Simulation summary

crystal, space group, system, method, remark, result, expt.
ordered Sn0.5Ge0.5S0.5Se0.5, "Pm, no. 6", -, r2SCAN+rVV10, -, volume 24.2 Å³ per atom, -
TaVSi3C5, "Cm, no. 8", -, DFT-r2SCAN, -, mean distance from the V site to its 4 nearest neighbours 1.978 Å, -
BeAs2, "P21/c, no. 14", at 5 GPa, DFT-PBEsol, -, volume 17.9 Å³ per atom, -
CIN, "Pmmn, no. 59", -, HSE06+D3, -, electron effective mass 1.16 electron masses, -
tin carbide, "R3m, no. 160", -, DFT-HSE06, -, computed band gap 1.74 eV, -
TiBr2Cl, "Amm2, no. 38", -0.5% biaxial strain in the (100) plane, HSE06+D3, -, volume 28.1 Å³ per atom, -
MgCd2Hg2Te5, Cm, -, DFT-PBEsol, -, hole mass (harmonic mean over directions) 0.097 m_e, -
ordered Hg0.75Zn0.25S0.5Se0.5, "Cmm2, no. 35", -1% uniaxial strain along [100], PET-OMat-S+D3(BJ) (machine-learned potential), -, volume 25.8 Å³ per atom, -
ordered Ge0.5Si0.5C, "P3m1, no. 156", -, TPSS, doubtful: it includes the strain energy of another functional's geometry, formation energy 0.44 eV per atom, -
zinc metagermanate, "Cmcm, no. 63", -, DFT-HSE06, doubtful, computed smallest direct gap 3.728 eV, -
W2MoS2Se2Te2, "P3m1, no. 156", -1.5% biaxial strain in the (0001) plane, r2SCAN+D3(BJ), -, strain normal to the (0001) plane 0.530 %, -
Hg2SnSTeSe, "Cmcm, no. 63", -, DFT-PBEsol, -, formation energy -0.20 eV per atom, -
TiMnCo4Sn2, "P4/nmm, no. 129", -, DFT-r2SCAN, -, computed band gap 0.00 eV, -
Sc4Pt3Zn, "P4/mmm, no. 123", -, SG4, -, volume 17.5 Å³ per atom, -
ZnIn2GeO6, "R3, no. 146", -, SevenNet-l3i5+D3(BJ) (machine-learned potential), -, elastic constant C44 44.38 GPa; Poisson's ratio (Hill average) 0.325; longitudinal speed of sound in a polycrystal 5.644 km/s; transverse speed of sound in a polycrystal 2.876 km/s; elastic Debye temperature 425.4 K, -
C6H2Cl4, "P21/c, no. 14", -, DFT (LDA), -, volume 14.3 Å³ per atom, "volume 15.68 Å³/atom (173 K, diffraction)"
Ag2CuAl4, "R3m, no. 160", -, MACE-MPA-0 (machine-learned potential), -, volume 15.9 Å³ per atom, -
InAl4N2As3, "R3m, no. 160", -, SevenNet-0 (machine-learned potential), -, volume 18.7 Å³ per atom, -
Ti2GaC MAX phase, -, -, PET-OMAD-S (machine-learned potential), -, volume 13.3 Å³ per atom, -
Co4PtNiAl2, "Cmmm, no. 65", -, MACE-MPA-0 (machine-learned potential), without LO-TO splitting, highest zone-center phonon 329 cm⁻¹, -
wurtzite MgTe, P63mc, -, r2SCAN+rVV10, -, volume 33.4 Å³ per atom, volume 33.00 Å³/atom (diffraction)
C4H6N4O3Se2, "P-1, no. 2", at 1 GPa, r2SCAN+D3(BJ), -, volume 10.5 Å³ per atom, -
Cs2RbAgF6, Fm-3m, -, DFT (LDA), doubtful: the cell is unstable against strain in DFT, bulk modulus 49 GPa, -
ordered NbReS2.5Te1.5, "P3m1, no. 156", "+2% biaxial strain in the (0001) plane, other dimensions held", HSE06+D3(BJ), -, computed band gap 0.00 eV, -